DFT-LDA gives Pt2Mo-type VNi2 [Immm] a volume of 10.6 Å³/atom. Experimentally, it has a volume of 11.57 Å³/atom (diffraction).
GGA-PBE predicts that β-Y2Si2O7 [C2/m] has a volume of 13.3 Å³/atom. When Y2Si2O7 (C2/m) is measured, the volume is 12.91 Å³/atom (100 K, diffraction).
GGA-PBEsol predicts that Lu3TaO7 [C2221] has a volume of 12.7 Å³/atom.
GGA-PBEsol gives Pb2SSe [P3m1] a volume of 33.1 Å³/atom.
vdW-DF-C09 gives LaGa2 [Imma] a volume of 22.4 Å³/atom. Experiment gives LaGa2 (P6/mmm) a volume of 23.79 Å³/atom (diffraction).
EAM (force field) gives Fe4Pt4Ni3Pd [P1] a volume of 12.4 Å³/atom.
r²SCAN gives SbGa2AlP4 [C2] a volume of 21.4 Å³/atom.
r²SCAN predicts that carborundum [Pmma] has a volume of 10.6 Å³/atom. In the lab, SiC (R3m) shows a volume of 10.35 Å³/atom (diffraction).
GGA-PBEsol predicts that Pt2Ge [I4/mmm] has a volume of 16.4 Å³/atom.
DFT-LDA predicts that Cs2CdHgCl6 [Fm-3m] has a volume of 27.3 Å³/atom.
MACE-MPA-0 (machine-learned potential) gives Sn3Si11C2 [Cm] a volume of 19.7 Å³/atom.
GGA-PBEsol gives Au4BrCl3 [Imm2] a volume of 25.4 Å³/atom.